Computed values

Q: What does HSEsol+SOC give for HfNiSi4 [C2/m]?
A: The theoretical band-gap energy is 0.0 eV.

Task: estimate the LDA result for CaAgZn2Al [Imm2].
Answer: density of states within about 0.2 eV of the Fermi energy 0.473 states/eV per atom

Task: estimate the r2SCAN result for CaCu₂Se₂ [#164].
Answer: theoretical band-gap energy 1.2 eV

Task: estimate the HSE06 result for CuAlTe₂ [#160].
Answer: ΔHf -0.4 eV per atom

Q: What does PET-MAD-S 1.6 (machine-learned potential) give for Li5NCl2 [R-3m]?
A: The ΔHf is -1.3 eV per atom.

Q: What does PBEsol give for MgCdZnTeO₆ [#146]?
A: The θD^el is 472.4 K.

Q: What does rev-vdW-DF2 give for In₄Sn [#12]?
A: The density of states within about 0.4 eV of the Fermi energy is 0.471 states/eV per atom.

Q: What does r2SCAN give for ZnNi₂Ga [#123]?
A: The ΔHf is -0.3 eV per atom.

Q: What does HSE06 give for Sr₅CaGe₂O₂ [#139] (remark: doubtful: the cell and its end members may not have kept one structure)?
A: The Ca₃GeO–Sr₃GeO mixing energy (Pm3̄m endmembers as reference) is 11.80 meV per atom.

Task: estimate the PBEsol+DMFT result for W4V2CN5 [P3m1] (on the lattice of Nb4V2CN5).
Answer: largest lasting magnetic moment of any d shell in the paramagnetic regime 0.538 Bohr magnetons, max. instantaneous d moment 1.864 Bohr magnetons and quasi-particle mass in units of the bare band mass 1.298

Q: What does mBJ give for K₂NbBiO₆ [#225] (remark: doubtful)?
A: The mh* (harmonic average over directions) is 1.875 m_0.

Task: estimate the rev-vdW-DF2 result for 1T-PdSe₂ [#164] (remark: without LO-TO splitting).
Answer: highest-frequency Γ mode without LO–TO splitting 218 cm-1
When PdSe2 (orthorhombic puckered pentagonal layered, Pbca) is measured, the highest zone-centre phonon is 271.5 cm⁻¹ (300 K, Raman).